Computed values

[r²SCAN] Zr3AlC2 MAX phase (P63/mmc), B substituting for C, 1 in 16: density of states within about 0.4 eV of the Fermi level = 0.282 states/eV per atom
[GGA-PBEsol] Cd₂Tl₃I₇ (Pbam): computed smallest direct gap = 1.679 eV
[HSE] Ti₂WTa₃C₆ (P1̄), neutral carbon vacancy defect (next to 3 Ta and 3 Ti), 24-atom cell, chemical potentials of the pure elements (remark: doubtful: it includes the strain energy of another functional's geometry): formation energy = 0.83 eV
[GFN1-xTB (tight binding)] corundum-type titanium(III) oxide: density of states within about 0.4 eV of the Fermi level = 1.633 states/eV per atom
[vdW-DF3-opt1] AlGa₆N₇ (Cm), neutral nitrogen vacancy defect (site 1 of 7), 28-atom cell, chemical potentials of the pure elements (remark: doubtful: it includes the strain energy of another functional's geometry): formation energy = 3.76 eV
[PET-OMat-S (machine-learned potential)] Ga₂PdY₂ (C2/m): shear modulus (Hill average) = 29.67 GPa, Young's modulus (Hill average) = 79.03 GPa, Poisson's ratio (Hill average) = 0.332, longitudinal speed of sound in a polycrystal = 4.266 km/s, transverse speed of sound in a polycrystal = 2.141 km/s, elastic Debye temperature = 256.2 K
[HISS] tetragonal indium monotelluride (I4/mcm) (remark: doubtful): computed widest gap near the Fermi level = 0.401 eV, computed gap between filled and empty levels = 0.401 eV; vs observed: band gap = 0.4 eV (tetragonal TlSe-type, 77 K, scanning tunnelling spectroscopy)
[r²SCAN] BiLaCs₂Se₄ (P2/m), zinc atom occupying a bismuth lattice site, 1 in every 4 substituted: net spin moment of the cell = 0.997 μB, largest spin moment on one atom = 0.208 μB
[r²SCAN+SOC] Ru₅Ta₂As (Pbam), niobium atom occupying a tantalum lattice site, 1 in every 8 substituted (remark: doubtful: it includes the strain energy of another functional's geometry): substitution energy = 0.20 eV
[HSE] Nb2VW (P4/mmm), neutral Nb vacancy, 32-atom cell (remark: not the ground state; doubtful): density of states within about 0.4 eV of the Fermi level = 0.962 states/eV per atom
[r²SCAN] WTa₆C₇(001) slab (C2/m), slab thickness = 13.9 Å: density of states within about 0.2 eV of the Fermi level = 0.297 states/eV per atom
[HSE] VSr₂N₃ (C2/c): shortest distance between two atoms = 1.746 Å
[HSE] TbRuGa3 (Pm-3m), Ag substituting for Ru, 1 in 6 (remark: doubtful: it includes the strain energy of another functional's geometry): substitution energy = 1.39 eV
[HSE] Ni₂PdCo(110) slab (P4/mmm), slab thickness = 9.1 Å (remark: doubtful: it includes the strain energy of another functional's geometry): surface energy = 0.88 J/m²
[HSE] NbPt (P4/mmm): density of states within about 0.4 eV of the Fermi level = 0.453 states/eV per atom
[CAM-B3LYP] Be₄RbP₃ (C2/m): computed band gap = 4.03 eV
[MACE-MPA-0 (machine-learned potential)] Zn₂Cd₄Se₃STe₂ (Cm): formation energy = -0.54 eV per atom
[r²SCAN] W₄Ge₃Si₅ (Amm2), aluminum atom occupying a silicon lattice site (next to 3 Ge, 2 Si and 5 W), 5% Al-doped: density of states within about 0.4 eV of the Fermi level = 0.182 states/eV per atom
[HSE] CdCsCl₂Br (P4/mmm), neutral bromine vacancy defect, simulation box of 40 atoms: computed gap between filled and empty levels = 0.000 eV
[GGA-PBEsol] Au₃LaSr(001) slab (Cmcm), slab thickness = 6.9 Å: density of states within about 0.2 eV of the Fermi level = 0.776 states/eV per atom
[MACE-MPA-0 (machine-learned potential)] Sr2Rh4ZnSn3 (P-4m2), neutral Sn vacancy (4-fold site), 30-atom cell, from the pure elements: formation energy = 2.30 eV
[HSE] AlCu₄WTi₂(100) slab (P2₁/m), slab thickness = 11.6 Å (remark: doubtful: it includes the strain energy of another functional's geometry): surface energy = 2.20 J/m²
[HSE] IrLaCa₂(010) slab (Pnma), slab thickness = 4.8 Å: work function = 2.46 eV
[HSE] CuAu₃Mg₄(112̄0) slab (R3̄m), slab thickness = 11.4 Å: density of states within about 0.2 eV of the Fermi level = 0.285 states/eV per atom
[r²SCAN+SOC] HfPt2Au (P4/mmm), (110) surface, 9.7 Å film: surface energy = 1.41 J/m²
[r²SCAN+rVV10] Be6NiZn (R-3m): density of states within about 0.4 eV of the Fermi level = 0.189 states/eV per atom
[r²SCAN] Cd4Sn5GeO16 (P-1), neutral Ge interstitial, 26-atom cell: computed widest gap near the Fermi level = 0.895 eV, computed gap between filled and empty levels = 0.895 eV
[optPBE-vdW] K2NaIrCl6 (I4/m), S substituting for Cl (2-fold site), 1 in 18 (remark: doubtful: it includes the strain energy of another functional's geometry): substitution energy = 1.93 eV
[MACE-MPA-0 (machine-learned potential)] Sc₃S₄ (P1̄), tellurium atom occupying a sulfur lattice site (5-fold site), 1 in every 16 substituted: substitution energy = 1.77 eV
[HSEsol] discandium carbide (Sc₂C) (P3̄m1), (112̄0) facet, slab thickness = 8.2 Å: work function = 2.99 eV
[GGA-PBEsol] Fe₄MoV₅(110) slab (P4/mmm), slab thickness = 8.2 Å: magnetic moment = 0.00 μB per atom
[r²SCAN+D3(BJ)] Ag2HfCl6 (P-31m), sheet, 4 layers: ionization energy = 7.07 eV